Calculated properties

| formula | symmetry | system | method | remark | result | experimental value |
|---|---|---|---|---|---|---|
| CaPb2O2Cl2 | No. 12 | nanosheet, 1-layer | r²SCAN+rVV10 | - | calculated lowest direct bandgap 3.658 eV | - |
| Pb3Zn2S5 (010) surface | No. 12 | 4.1 Å thick layer | DFT-HSE06 | - | calculated lowest direct bandgap 2.563 eV | - |
| LiO2 | No. 61 | - | DFT-HSE06 | - | calculated lowest direct bandgap 1.927 eV | - |
| In2Al2AsSb3 | P1 | - | DFT-PBEsol | doubtful: the gap is so narrow that the bands may be crossed or inverted | calculated lowest direct bandgap 0.140 eV | - |
| ordered AlAs0.5Sb0.5 (11-20) surface | No. 156 | 10.4 Å thick layer | DFT-HSE06 | - | calculated lowest direct bandgap 1.856 eV | - |
| Li3AlGa2O6 | No. 8 | - | HSE12 | - | calculated lowest direct bandgap 3.316 eV | - |
| alpha-Na2UO4 (100) surface | - | 8.5 Å thick layer | HISS+SOC | - | calculated lowest direct bandgap 4.273 eV | - |
| tetragonal CsReO4 (001) surface | No. 141 | 11.0 Å thick layer | DFT-PBEsol | - | calculated lowest direct bandgap 4.092 eV | - |
| NaAlSe2 | C2/m | (001) surface, 5.6 Å film | HISS | - | calculated lowest direct bandgap 3.634 eV | - |
| CsThS2F (010) surface | No. 11 | 8.4 Å thick layer | DFT-PBEsol | - | calculated lowest direct bandgap 2.352 eV | - |
| Rb2LiAlF6 (11-20) surface | No. 164 | 11.7 Å thick layer | sX-LDA | - | calculated lowest direct bandgap 8.007 eV | - |
| InAlTe3 | P21/c | (010) surface, 4.1 Å film | DFT-HSE06 | - | calculated lowest direct bandgap 2.475 eV | - |
| InBiTe2 (11-20) surface | No. 160 | 11.0 Å thick layer | TASK | - | calculated lowest direct bandgap 1.127 eV | - |
| MgPb2S2Se | P-3m1 | - | DFT-HSE06 | - | calculated lowest direct bandgap 1.324 eV; hole effective mass (harmonic mean over directions) 0.248 m₀ | - |
| ScIn4N5 | - | (100) film, about 7 Å thick ({310} on the underlying cubic axes) | DFT-r2SCAN | doubtful: the gap is so narrow that the bands may be crossed or inverted | calculated lowest direct bandgap 0.628 eV | - |
| MgY2GeO6 (11-20) surface | No. 148 | 10.8 Å thick layer | optB86b-vdW | - | calculated lowest direct bandgap 3.471 eV | - |
| ordered W0.4Mo0.6S2 | No. 8 | nanosheet, 1-layer | HISS+SOC | - | calculated lowest direct bandgap 2.106 eV | W0.4Mo0.6S2 (alloy, P63/mmc): optical gap 1.83 eV (film, 5.2 nm, A exciton peak in optical transmission) |
| Mo2SSeTe2 | No. 8 | nanosheet, 2-layer | DFT (LDA) | - | calculated lowest direct bandgap 1.131 eV | - |
| ordered Sb2S0.5Te2.5 | No. 12 | nanosheet, 2-layer | HSE06+D3 | - | calculated lowest direct bandgap 0.717 eV | - |
| Sr2OTe | No. 63 | - | vdW-DF-cx | - | calculated lowest direct bandgap 1.445 eV | - |
| HgMgTe2 | R3m | - | WC | - | calculated lowest direct bandgap 0.474 eV | - |
| K2BeO2 (010) surface | No. 14 | 8.6 Å thick layer | HLE16 | - | calculated lowest direct bandgap 2.803 eV | - |
| Mg2Ga2S2Se3 | No. 164 | nanosheet, 2-layer | HSE06+D3 | - | calculated lowest direct bandgap 1.736 eV; hole effective mass (harmonic mean over directions) 0.375 m₀ | - |
| In4AlP2Sb3 (010) surface | No. 44 | 6.6 Å thick layer | DFT-HSE06 | - | calculated lowest direct bandgap 0.792 eV | - |
| ScInZnSe3 | No. 11 | - | DFT-PBEsol | - | calculated lowest direct bandgap 1.054 eV | - |
| ZrMoN2 | P31m | (10-10) surface, 6.0 Å film | HISS | - | calculated lowest direct bandgap 0.247 eV | - |
| Y2ScIn3Se6 (010) surface | No. 12 | 6.0 Å thick layer | DFT-HSE06 | - | calculated lowest direct bandgap 1.258 eV | - |
| CaMgS2 | Cmcm | (001) surface, 16.4 Å film | HISS | - | calculated lowest direct bandgap 4.769 eV | - |
| LiLa2TaO6 (11-20) surface | No. 148 | 11.3 Å thick layer | DFT-HSE06 | doubtful: the cells may differ in a second way, such as a distortion that only some of them made, so their differences needn't come from the stated change | calculated lowest direct bandgap 5.438 eV | - |
| BeZnS2 | - | (010)-oriented film, ≈7-Å-thick layer, film plane {110} in the underlying cubic frame, outermost S exchanged for Te | DFT-HSE06 | - | calculated lowest direct bandgap 2.932 eV | - |
| Bi2Sb2S3Te3 | P2/m | - | HISS | - | calculated lowest direct bandgap 0.514 eV | - |
| CeTi2O6 (11-20) surface | No. 162 | 10.1 Å thick layer | DFT-HSE06 | - | calculated lowest direct bandgap 3.727 eV | bulk CeTi2O6 (C2/m): band gap 2.7 eV |